DFT results

At the DFT (LDA) level, Ge8SnSe7 [P1] (near pair) (remark: doubtful: it includes the strain energy of another functional's geometry) shows an E_int of the pair (< 0 for attraction) of -0.506 eV.

At the HISS level, Nb2Ni [I4/mcm] shows a density of states N(E) averaged over approximately E_F ± 0.2 eV of 0.819 states/eV per atom.

At the HSE06+D3 level, a 2D slab of TeSe2 [C2] (1 layer thick) shows an effective mass of electrons of 0.43 m₀.

At the DFT-r2SCAN level, RhCo [P4mm] (remark: doubtful: it includes the strain energy of another functional's geometry) shows an E_form of 0.04 eV atom⁻¹.

At the rSCAN level, the (001) facet of NaAsS2 [C2/c] (5.5-Å-thick slab) shows an EA of 3.96 eV.

At the DD-r²SCANH level, a neutral missing Sb atom (VSb) (8-fold site) in Rb6AlSb3 [P21/m] (calculated in a cell of 40 atoms) shows a calculated gap between the highest occupied and lowest unoccupied levels of 0.875 eV, a net magnetic moment of the simulation cell (spin only) of 1 μ_B and a max. atomic spin moment m_s of 0.099 μ_B.

At the TASK level, the (001) facet of InAl8 [I4/mmm] (6.0-Å-thick slab) shows a work function Φ of 4.46 eV.

At the DFT-r2SCAN level, Pt4NiAu [P4/mmm] shows a density of states N(E) averaged over approximately E_F ± 0.2 eV of 0.788 states/eV per atom and a max. atomic spin moment m_s of 1.075 μ_B.

According to DFT-r2SCAN, the (110) facet of TiTaMn [I4mm] (10.7-Å-thick slab) has a γ_surf of 2.53 J/m2.

At the vdW-DF3-opt2 level, Nb3Te2Se4 [P1] (remark: doubtful: it includes the strain energy of another functional's geometry) shows a mixing energy relative to NbSe2 and NbTe2 in the R3m structure of 7.349 meV atom⁻¹.

At the DFT-PBEsol level, the (100) facet of KAuCl2 [C2/m] (16.3-Å-thick slab) shows an average nearest-neighbor distance of 2.464 Å and a min. internuclear distance of 2.249 Å.

According to DFT-HSE06, the (110) facet of RhSn4 [I41/acd] (6.6-Å-thick slab) has a density of states N(E) averaged over approximately E_F ± 0.2 eV of 0.462 states/eV per atom.

At the r²SCAN+rVV10 level, In2B2Sb3As [Cm] shows a mean atomic volume of 24.3 Å³/atom.

According to rSCAN, an Al dopant on a Ge site (AlGe) (4-fold site) in a sheet of Ge2Te3 (25% Al substitution) has a density of states N(E) averaged over approximately E_F ± 0.4 eV of 0.433 states/eV per atom.

According to DFT-HSE06, the (010) facet of Bi3SbSe6 [P21/m] (8.2-Å-thick slab) has a valence band maximum below the vacuum level of 5.67 eV.

Experimentally, undoped Bi3SbO7 (P-1) has a band gap of 2.71 eV (powder, UV-vis diffuse reflectance). According to DFT-HSE06, As substituting for Bi (6-fold site) in Bi3SbO7 [P-1] (1 in 12) has a calculated largest energy gap near the Fermi level of 3.699 eV and a calculated gap between the highest occupied and lowest unoccupied levels of 3.699 eV.

According to DFT-r2SCAN, the (110) facet of CoPt2Cu [P4/mmm] (3.8-Å-thick slab) has an average nearest-neighbor distance of 2.566 Å, a film thickness measured between the outermost atomic centers of 1.875 Å and a min. internuclear distance of 2.550 Å.

According to r²SCAN+rVV10, the (010) facet of Ba2SrSn2Sb4 [C2/m] (5.3-Å-thick slab) has a calculated smallest valence-to-conduction band gap at the same k-point of 0.342 eV.

At the DFT-PBEsol level, the (11-20) facet of CsNaCd2Sb2 [P-3m1] (4.8-Å-thick slab) shows a γ_surf of 0.33 J/m2.

Experimentally, Pb0.8Sn0.2S (alloy, Pnma) has a band gap of 1.22 eV (295 K, diffuse reflectance). According to DFT-PBEsol, Pb4SnS5 [I4/m] has a calculated electronic band gap of 0.00 eV.

According to DFT-PBEsol, a film with its surfaces parallel to the (110) planes of TiMnRhGe (ca. 13 Å thick, outermost germanium exchanged for lead) has a density of states N(E) averaged over approximately E_F ± 0.2 eV of 0.597 states/eV per atom, a spin polarization near the Fermi level of -36.11 % and a max. atomic spin moment m_s of 2.602 μ_B.

According to r²SCAN+SOC, Hf3PtAl3Ge2 [P-62m] has a density of states N(E) averaged over approximately E_F ± 0.2 eV of 0.553 states/eV per atom.

At the DFT-PBEsol level, RbHgTlCl6 [P312] shows a calculated largest energy gap near the Fermi level of 2.053 eV and a calculated gap between the highest occupied and lowest unoccupied levels of 2.053 eV.

At the DFT-PBEsol level, the (110) facet of Mg4Ag5Bi [P4/mmm] (7.1-Å-thick slab) shows a γ_surf of 0.80 J/m2.